Computed values

With optB88-vdW, we obtain for ScGe2SbS5 (space group Cm) an atomic volume of 23.5 Å^3/atom.
Calculations on KRbH₂Cl₄ (space group I422) with r2SCAN+D4 yield an ε∞ (isotropic average) of 2.451, an orientationally averaged refractive index in the long-wavelength limit of 1.566 and a birefringence (ne − no) of -0.120.
Calculations on HgCs₂GeSe₄ (space group I-42m) with PET-OMAD-S (machine-learned potential) yield an isotropic shear modulus μ (Hill approximation) of 9.16 GPa, a Young's modulus (Voigt–Reuss–Hill average) of 23.79 GPa, an elastic stiffness coefficient c11 of 33.05 GPa, an elastic stiffness coefficient c12 of 10.43 GPa, an elastic stiffness coefficient c13 of 6.66 GPa and an elastic stiffness coefficient c33 of 71.61 GPa.
With r²SCAN, we obtain for SnAu₂Ti (space group P4/mmm) an ab-plane electron-phonon resistivity at room temperature of 39.61 micro-ohm cm, a phonon-limited electrical resistivity ρc at room temperature of 26.99 micro-ohm cm, a dimensionless electron–phonon coupling λel-ph of 0.528 and an average distance an electron travels between collisions at room temperature of 3.825 nm.
With r²SCAN, we obtain for W₂NbTa (space group Imm2) an enthalpy of formation of -0.08 eV/atom.
With MACE-MPA-0 (machine-learned potential), we obtain for LuBiO3 (space group R3c) an atomic volume of 15.4 Å^3/atom.
Calculations on CdMgBaGe₂ (space group F222) with HISS yield a computed Eg of 0.00 eV.
With PBEsol, we obtain for Al₂Li₂TeSe₃ (space group C2) a static εr of 7.9.
With r²SCAN, we obtain for Ta2Nb7 (space group C2/m) (+1% biaxial strain in the (100) plane) a softest optical mode frequency at q = 0 (negative if unstable) of 62.18 cm^-1.
In the lab, CuInS2 (I-42d) shows a highest zone-centre phonon of 328 cm⁻¹ (infrared spectroscopy). With PBEsol, we obtain for CuInS₂ (space group P3m1) (remark: without LO-TO splitting) a highest-frequency Γ mode without LO–TO splitting of 357 cm^-1.
With r²SCAN, we obtain for cubic CeO₂ (uniaxial [001] strain of +1.5%) an E_strained − E_unstrained of 2.641 meV per atom and a uniaxial stress (tension positive) of 4.663 GPa.
With rVV10, we obtain for Al₃GaSeTe₅ (space group Pm) a computed Eg of 0.00 eV.
With SCAN+rVV10, we obtain for MnGe₂I₆ (space group C2/m) an enthalpy of formation of -0.70 eV/atom.
With rev-vdW-DF2, we obtain for Nb₃Ta₃Li₂O₁₆ (space group C2) (remark: doubtful: it includes the strain energy of another functional's geometry) a ΔH_mix relative to LiTa₃O₈ (C2/c) and LiNb₃O₈ (C2/c) of 1.205 meV per atom.
Calculations on Mo2RuRh3Si2 (space group I4mm) (-0.8% uniaxial strain along [110]) with HSE06 yield a density of states within about 0.2 eV of the Fermi energy of 0.305 states/eV per atom.
Calculations on WNb₂Ta₃ (space group Cmmm) with HSEsol yield an atomic volume of 17.2 Å^3/atom.